Within r²SCAN, Mg4Ir8Al3Si in Pm-3m is found to have a ρ_calc of 13.18 g/cm³, an average nearest-neighbor distance of 2.597 Å, a cell parameter a of 6.035 Å and an average distance from the Ir site to its 14 nearest neighbors of 2.787 Å.

LaSi2Zn2 in P4/mmm, #123 was studied in r²SCAN, where its ρ_calc equals 5.782 g/cm³, its average nearest-neighbor distance equals 2.599 Å, its cell parameter a equals 4.143 Å, its cell parameter along the c axis equals 5.453 Å and its average distance from the Zn site to its 8 nearest neighbors equals 2.762 Å.

Ag2Co3 in I4/mmm, #139 was studied in GGA-PBEsol, where its ρ_calc equals 10.06 g/cm³, its average nearest-neighbor distance equals 2.507 Å, its cell parameter a equals 2.675 Å, its cell parameter along the c axis equals 18.11 Å and its average distance from the Ag site to its 12 nearest neighbors equals 2.768 Å.

ordered ZnS0.5Se0.5 in I4_1/amd, #141 was studied in r²SCAN, where its ρ_calc equals 5.733 g/cm³, its average nearest-neighbor distance equals 2.521 Å, its cell parameter a equals 5.195 Å, its cell parameter along the c axis equals 10.38 Å and its average distance from the Zn site to its 6 nearest neighbors equals 2.598 Å.

Within GGA-PBEsol, CeCoNiSb2 in P4/nmm is found to have a ρ_calc of 8.927 g/cm³, an average nearest-neighbor distance of 2.618 Å, a cell parameter a of 4.386 Å, a cell parameter along the c axis of 9.691 Å and an average Sb-site bond length (first coordination sphere) of 2.495 Å.

Within r²SCAN, ordered ScSi0.25Ge0.75 in P-1, #2 (P-1 order with 25% unlike pairs) is found to have a ρ_calc of 4.689 g/cm³, an average nearest-neighbor distance of 2.655 Å, a cell parameter a of 6.575 Å, a unit-cell edge length b of 6.577 Å and a cell parameter along the c axis of 8.026 Å.

Within r2SCAN+D3(BJ), elemental phosphorus (P) in Pa-3, #205 (at 3 GPa) is found to have a ρ_calc of 3.757 g/cm³, an average nearest-neighbor distance of 2.392 Å, a d_min(P–first shell) of 2.392 Å, a longest center-to-vertex distance in the P coordination polyhedron of 2.392 Å and a volumetric change of -60.90 %. In the lab, P (phase not stated) at ambient pressure shows a density of 1.82 g/cm³ (300 K).

Ba2TlNbO6 in R-3 was studied in HSE, where its ρ_calc equals 7.504 g/cm³, its average nearest-neighbor distance equals 2.163 Å, its cell parameter a equals 5.944 Å, its cell parameter along the c axis equals 14.49 Å and its minimum Tl–neighbor distance d_min equals 2.238 Å.

HfSe4W in P2/m, #10 was studied in r2SCAN+rVV10, where its ρ_calc equals 8.353 g/cm³, its average nearest-neighbor distance equals 2.580 Å, its cell parameter a equals 6.128 Å, its unit-cell edge length b equals 3.529 Å, its cell parameter along the c axis equals 6.234 Å and its β (conventional cell) equals 90.22 deg.

Within GGA-PBEsol, AgCrSc2 in P4/mmm, #123 is found to have a ρ_calc of 5.744 g/cm³, an average nearest-neighbor distance of 2.824 Å, a cell parameter a of 3.200 Å, a cell parameter along the c axis of 7.049 Å and an average distance from the Cr site to its 8 nearest neighbors of 2.778 Å.

Within GGA-PBEsol, FeGaRu in P1, #1 is found to have a ρ_calc of 9.900 g/cm³, an average nearest-neighbor distance of 2.480 Å, a cell parameter a of 5.072 Å, a unit-cell edge length b of 5.077 Å and a cell parameter along the c axis of 6.430 Å.

LuRuZn4 in F-43m, #216 was studied in r²SCAN, where its ρ_calc equals 9.985 g/cm³, its average nearest-neighbor distance equals 2.636 Å, its cell parameter a equals 7.098 Å and its average distance from the Lu site to its 16 nearest neighbors equals 2.978 Å.

BaO3Sr2 in C2/c, #15 was studied in HSE, where its ρ_calc equals 5.407 g/cm³, its average nearest-neighbor distance equals 2.573 Å, its cell parameter a equals 6.486 Å, its unit-cell edge length b equals 11.22 Å, its cell parameter along the c axis equals 6.454 Å and its β (conventional cell) equals 109.4 deg.

Within r²SCAN, Sc3In in Pm-3m is found to have a ρ_calc of 4.473 g/cm³, an average nearest-neighbor distance of 3.200 Å, a cell parameter a of 4.525 Å and an average distance from the In site to its 12 nearest neighbors of 3.200 Å. Measurements on Sc3In (Pm-3m) find a = 4.46 Å. Measurements on Sc3In (hexagonal, P63/mmc) find a density of 4.38 g/cm³.

Within r2SCAN+rVV10, Mo3PtS4Te4 in P2/m, #10 is found to have a ρ_calc of 6.185 g/cm³, an average nearest-neighbor distance of 2.516 Å, a cell parameter a of 7.387 Å, a unit-cell edge length b of 3.473 Å, a cell parameter along the c axis of 11.77 Å and a β (conventional cell) of 94.42 deg.

NaSbO3 in Cmcm was studied in GGA-PBEsol, where its ρ_calc equals 5.522 g/cm³, its average nearest-neighbor distance equals 2.065 Å, its cell parameter a equals 7.675 Å, its unit-cell edge length b equals 7.759 Å, its cell parameter along the c axis equals 7.787 Å and its average distance from the Sb site to its 6 nearest neighbors equals 1.991 Å. Measurements on NaSbO3 (brizziite, R-3) find a density of 4.82 g/cm³ (specific gravity).